First-principles data

Mo2TaTi (space group Imm2) (+1% biaxial strain in the (100) plane) was studied in PBEsol, where its a equals 3.131 Å, its unit-cell parameter b equals 4.483 Å, its c lattice constant equals 9.182 Å, its calculated density equals 10.84 g/cc, its avg. NN distance r_NN equals 2.700 Å and its shortest center-to-vertex distance in the Mo coordination polyhedron equals 2.662 Å. Within PBE, rock-salt neodymium monotelluride is found to have an a of 6.444 Å, a calculated density of 6.746 g/cc and an avg. NN distance r_NN of 3.222 Å. In the lab, it shows a = 6.249 Å (NaCl type) and a density of 7.4 g/cm³ (cubic, theoretical density). Mn3Co2SbO8 (space group R-3m) was studied in PBE+U, where its a equals 6.128 Å and its c lattice constant equals 15.57 Å. Within PBE, AgTe (space group Pnma) (-2.4% biaxial strain in the (001) plane) is found to have an a of 19.62 Å, a unit-cell parameter b of 8.780 Å, a c lattice constant of 4.994 Å, a calculated density of 7.272 g/cc, an avg. NN distance r_NN of 2.809 Å and a shortest center-to-vertex distance in the Te coordination polyhedron of 2.784 Å. Experimentally, AgTe (Pnma) has a = 20.1, b = 8.882, c = 4.614 Å (diffraction, on the paper's own axes). Experimentally, unstrained AgTe (empressite, Pnma) has a density of 7.51 g/cm³ (298 K). Within LDA, Sn3TiMg2O10 (space group Cm) (+1.5% biaxial strain in the (001) plane) is found to have an a of 10.28 Å, a unit-cell parameter b of 3.924 Å, a c lattice constant of 9.997 Å, a calculated density of 5.045 g/cc, an avg. NN distance r_NN of 1.980 Å and a shortest center-to-vertex distance in the O coordination polyhedron of 1.843 Å. Within r2SCAN, ordered GaP0.25As0.75 (space group Amm2) (-1.5% biaxial strain in the (001) plane) is found to have an a of 3.911 Å, a unit-cell parameter b of 7.819 Å, a c lattice constant of 11.36 Å, a calculated density of 5.113 g/cc, an avg. NN distance r_NN of 2.396 Å and a shortest center-to-vertex distance in the P coordination polyhedron of 2.371 Å. GeSn4 (space group R-3m) (+2.4% uniaxial strain along [010]) was studied in PBEsol, where its a equals 4.501 Å, its c lattice constant equals 55.09 Å, its calculated density equals 5.548 g/cc, its avg. NN distance r_NN equals 2.725 Å, its shortest center-to-vertex distance in the Sn coordination polyhedron equals 2.654 Å and its distance from tin to the furthest atom in its first coordination sphere equals 2.837 Å. WTiO5 (space group I4mm) (at 5 GPa) was studied in PBE, where its a equals 5.150 Å, its c lattice constant equals 9.030 Å, its calculated density equals 4.323 g/cc, its avg. NN distance r_NN equals 1.843 Å, its shortest center-to-vertex distance in the O coordination polyhedron equals 1.802 Å and its distance from oxygen to the furthest atom in its first coordination sphere equals 1.881 Å. Within PBE, Sc3In2AlN6 (space group C2/m) (+1.5% biaxial strain in the (001) plane) is found to have an a of 14.04 Å, a unit-cell parameter b of 3.265 Å, a c lattice constant of 6.319 Å, a calculated density of 5.577 g/cc, an avg. NN distance r_NN of 2.207 Å and a shortest center-to-vertex distance in the In coordination polyhedron of 2.297 Å. MnLaSO6 (space group C2/c) was studied in PBE+U, where its a equals 5.119 Å, its unit-cell parameter b equals 8.495 Å, its c lattice constant equals 10.08 Å and its lattice parameter β (conventional cell) equals 91.00 deg. FeB-type NiY (at 2.5 GPa) was studied in PBEsol, where its a equals 6.905 Å, its unit-cell parameter b equals 4.091 Å, its c lattice constant equals 5.314 Å, its calculated density equals 6.531 g/cc, its avg. NN distance r_NN equals 2.648 Å and its shortest center-to-vertex distance in the Y coordination polyhedron equals 2.801 Å. When NiY (Pnma) is measured, a = 7.12 Å (single crystal, single-crystal rotation and Weissenberg X-ray photographs, on the paper's own axes). Within PBEsol, Al4GaInN6 (space group P3m1) (+0.75% biaxial strain in the (0001) plane) is found to have an a of 3.209 Å, a c lattice constant of 15.50 Å, a calculated density of 4.522 g/cc, an avg. NN distance r_NN of 1.918 Å, a shortest center-to-vertex distance in the N coordination polyhedron of 1.876 Å and a distance from nitrogen to the furthest atom in its first coordination sphere of 2.065 Å. NiMn3P4O16 (space group Pm) was studied in PBE+U, where its a equals 4.847 Å, its unit-cell parameter b equals 5.926 Å, its c lattice constant equals 9.828 Å and its lattice parameter β (conventional cell) equals 90.10 deg. HfSnS4 (space group P-3m1) was studied in PBE+D3(BJ), where its a equals 3.635 Å, its c lattice constant equals 11.59 Å, its calculated density equals 5.329 g/cc and its avg. NN distance r_NN equals 2.560 Å. Within PBEsol, SnZrBa2O6 (space group P4/mmm) (-1.2% biaxial strain in the (001) plane) is found to have an a of 4.116 Å, a c lattice constant of 8.318 Å, a calculated density of 6.843 g/cc, an avg. NN distance r_NN of 2.228 Å, a shortest center-to-vertex distance in the Sn coordination polyhedron of 2.058 Å and a distance from tin to the furthest atom in its first coordination sphere of 2.061 Å. CdLu2S4 (space group Fd-3m) was studied in LDA, where its a equals 10.87 Å, its calculated density equals 6.117 g/cc and its avg. NN distance r_NN equals 2.537 Å. As measured, it has a = 11 Å (spinel) and a density of 5.85 g/cm³ (spinel).